{"formula": "anti-Th3P4-type Bi₃La₄", "xc": "r2SCAN+rVV10", "largest atomic moment [μB]": 0.29, "magnetisation [T]": 0.13, "size of the spin polarisation at Fermi level [%]": 13, "lead of parallel spins over the best other order [meV per magnetic atom]": 12}
{"formula": "Ta₂Fe₄O₉", "sg": "Cc, no. 9", "xc": "r2SCAN+U", "largest atomic moment [μB]": 3.43, "magnetisation [T]": 0.00, "lead of parallel spins over the best other order [meV per magnetic atom]": -11}
{"formula": "Ni₃MgB₄O₁₀", "sg": "P1, no. 1", "xc": "r2SCAN+U", "largest atomic moment [μB]": 1.72, "magnetisation [T]": 0.00, "lead of parallel spins over the best other order [meV per magnetic atom]": -3}
{"formula": "FeMnSiO₄", "sg": "Pnma, no. 62", "xc": "r2SCAN+U", "largest atomic moment [μB]": 4.25, "magnetisation [T]": 0.00, "lead of parallel spins over the best other order [meV per magnetic atom]": -22}
{"formula": "Co₃O₅B ludwigite", "experimental value": "ordered moment = 3.8 μB (for Co, the largest of four cobalt sites, at a low temperature, by neutron diffraction)", "xc": "r2SCANh", "largest atomic moment [μB]": 2.56, "magnetisation [T]": 0.43, "lead of parallel spins over the best other order [meV per magnetic atom]": -20}
{"formula": "Bi2MnScO6", "sg": "C2/c", "xc": "DFT-r2SCAN", "largest atomic moment [μB]": 3.26, "magnetisation [T]": 0.00, "lead of parallel spins over the best other order [meV per magnetic atom]": -2}
{"formula": "Ti6Ga2N", "sg": "P4/mmm", "xc": "DFT-r2SCAN", "largest atomic moment [μB]": 0.67, "magnetisation [T]": 0.00, "size of the spin polarisation at Fermi level [%]": 0.00, "lead of parallel spins over the best other order [meV per magnetic atom]": -12}
{"formula": "Gd2TiO5", "sg": "Pnma", "xc": "r2SCAN+U", "remark": "the magnetic order is undecided", "largest atomic moment [μB]": 6.87, "magnetisation [T]": 0.00, "lead of parallel spins over the best other order [meV per magnetic atom]": -3}